Formula & Space group & Case & Functional & Remark & Result & experimental value \\
\hline
Rb2PdCuF6 & Fm-3m & at the lattice parameters of Rb2PdAgF6 & r2SCAN & doubtful: the cells may be in different spin or electronic states, so their differences needn't come from the stated change & mean density of states in a window of roughly ±0.2 eV centred on EF 0.292 states/eV per atom & - \\
Hf2GaB6 & P6/mmm & - & PBEsol & without LO-TO splitting & highest Γ-point phonon frequency 872 cm⁻¹ & - \\
AcHgO6I & P312 & +3% biaxial (10-10) strain at constant perpendicular cell length & PBEsol & doubtful & static k value 18.3 & - \\
Y4C2SbP & P-6m2 & at the lattice parameters of Sc4C2SbP & HSE06 & - & calculated E_gap 0.00 eV & - \\
clausthalite (lead(II) selenide) & - & P = 2 GPa & HSE06 & - & calculated direct band gap 0.640 eV & PbSe (rocksalt, Fm-3m) at ambient pressure: smallest direct gap 0.29 eV (300 K, direct) \\
LaY2Cu & P4mm & - & AM05 & - & mean density of states in a window of roughly ±0.2 eV centred on EF 1.521 states/eV per atom & - \\
Cd3Se2Te & C222 & - & PET-OMAD-S+D3(BJ) (machine-learned potential) & - & E_form -0.40 eV per atom & - \\
TiSn2S3Se3 & P3m1 & on the lattice of ZrSn2S3Se3 & HSE06+D3(BJ) & without LO-TO splitting & highest Γ-point phonon frequency 347 cm⁻¹ & - \\
V2MoCu & Fm-3m & - & PET-OMat-S (machine-learned potential) & - & lowest ω_opt(Γ) (< 0 if imaginary) 179.9 cm⁻¹ & - \\
ZnSiO3 & Ibam & - & PBEsol & - & atomic volume 14.0 Å³/atom & ZnSiO3 (C2/c): volume 11.05 Å³/atom (diffraction) \\
Mg6TiO8 & Fm-3m & -0.75% uniaxial strain along [001] & r2SCAN & - & elastic strain energy 0.386 meV per atom; uniaxial stress (+ tensile, − compressive) -1.669 GPa & - \\
In2Ga3As4Sb & R3m & +2% isotropic strain within the (0001) plane & r2SCAN & - & lowest ω_opt(Γ) (< 0 if imaginary) 31.78 cm⁻¹ & - \\
YScCu2Si2 & Imm2 & - & LDA & doubtful: it includes the strain energy of another functional's geometry & mixing energy relative to YCuSi and ScCuSi in the P63/mmc structure 26.78 meV per atom & - \\
Mg2YCo2 & I4/mmm & - & MACE-MPA-0 (machine-learned potential) & without LO-TO splitting & highest Γ-point phonon frequency 316 cm⁻¹ & - \\
lithium niobate-type magnesium metatitanate & - & - & N12 & - & calculated E_gap 3.40 eV & MgTiO3 (R-3): band gap 3.7 eV (298 K) \\
Hf2ZrNbN4 & P3m1 & - & r2SCAN & - & atomic volume 11.5 Å³/atom & - \\
NaCdSb & P6_3/mmc & - & r²SCANh & - & calculated E_gap 0.85 eV & - \\
AgLaF4 & P4/mmm & - & PET-OMAD-S (machine-learned potential) & - & stiffness matrix element C44 88.12 GPa; isotropic Poisson ratio (VRH) 0.247; polycrystalline P-wave velocity 7.263 km s⁻¹; polycrystalline transverse sound velocity 4.209 km s⁻¹; Debye temperature from elastic constants 555.5 K & - \\
RbAg3Te2 & P-3m1 & - & LDA & - & calculated direct band gap 1.621 eV & - \\
Cs2PbZn2S4 & C2/m & - & TASK & - & calculated E_gap 2.61 eV & - \\
Mg2PbSiSb4 & I-4 & +0.8% isotropic strain within the (001) plane & r2SCAN & - & lowest ω_opt(Γ) (< 0 if imaginary) 43.52 cm⁻¹ & - \\
MgCuO2 & Cmme & -1.5% uniaxial strain along [010] & r2SCAN & - & longest Cu–X distance (X = first-shell neighbor) 2.025 Å; mean strain normal to the load axis 0.620 % & - \\
Zr3PtS4Se4 & P3m1 & - & revTPSS & doubtful: it includes the strain energy of another functional's geometry & mixing energy relative to PtSSe and ZrSSe in the P3m1 structure 72.92 meV per atom & - \\
Zr3SSe5 & P31m & - & rVV10 & - & atomic volume 25.6 Å³/atom & - \\
Hf2Pt2ZnHg & C2/m & +1.6% isotropic strain within the (001) plane & SevenNet-l3i5 (machine-learned potential) & without LO-TO splitting & highest Γ-point phonon frequency 219 cm⁻¹ & - \\
Hf8CN & Fm-3m & - & HSE06 & without LO-TO splitting & highest Γ-point phonon frequency 540 cm⁻¹ & - \\
HfZrS2Se2 & Cm & +2% [010] uniaxial strain & r²SCAN+D3(BJ) & - & lowest ω_opt(Γ) (< 0 if imaginary) 62.51 cm⁻¹ & - \\
In3Ga4P6As & R3m & -1.5% isotropic strain within the (0001) plane & r²SCAN+D3(BJ) & - & elastic strain energy 5.499 meV per atom; average in-plane stress (σxx + σyy)/2 (tensile > 0) -2.655 GPa & - \\
Heusler Co2FeSi & - & +2.25% isotropic strain within the (001) plane & r²SCAN+SOC & - & mean density of states in a window of roughly ±0.2 eV centred on EF 0.191 states/eV per atom; largest on-site spin moment 3.106 μ_B; maximum absolute local orbital moment 0.039 μ_B & unstrained Co2FeSi (L2_1 full Heusler, Fm-3m): ordered moment 2.6 μB (for Fe, 300 K, XMCD at L2) \\
LaScCu2 & Fm-3m & - & PBEsol & - & E_form -0.09 eV per atom & - \\
NbRh2Hg & I4/mmm & - & HSE12 & - & mean density of states in a window of roughly ±0.2 eV centred on EF 0.318 states/eV per atom; average Fermi velocity 7.362 10⁵ m/s & - \\
Zn4S2SeTe & Pm & -0.8% [100] uniaxial strain & HSE06 & - & calculated direct band gap 2.009 eV & - \\